DFT results

* TiOF in P21/c: PBEsol average volume per atom 11.1 Å3/atom
* Hf₂V₃Co in P6₃/mmc, No. 194: r²SCAN average volume per atom 15.4 Å3/atom
* stannite Cu₂ZnGeS₄ in I-42m, No. 121: r²SCANh average volume per atom 18.5 Å3/atom
* TaVB4 in P6/mmm: r²SCAN+rVV10 average volume per atom 8.4 Å3/atom
* pyrochlore Ca₂Ta₂O₇: r²SCAN average volume per atom 12.9 Å3/atom [experiment: volume 12.67 Å³/atom (diffraction)]
* BaTi₂O₅ in C2, No. 5: r²SCAN average volume per atom 12.8 Å3/atom [experiment: volume 12.70 Å³/atom (293 K, diffraction)]
* CrNiB in Pnma, No. 62, no spin: r²SCAN average volume per atom 8.9 Å3/atom
* Ta₁₁VN₁₂ in R32, No. 155: LDA average volume per atom 10.3 Å3/atom
* AgCu₈B₈C₃₁N₃₂ in Cm, No. 8: r²SCANh average volume per atom 15.9 Å3/atom
* RhBe₁₆Sn₇Ge₈As₃₂ in P2, No. 3: HSEsol average volume per atom 20.2 Å3/atom
* YCCl in C2/m, No. 12: r²SCAN+rVV10 average volume per atom 19.7 Å3/atom
* NiTaO₄ in P2/c, No. 13: r²SCAN average volume per atom 10.3 Å3/atom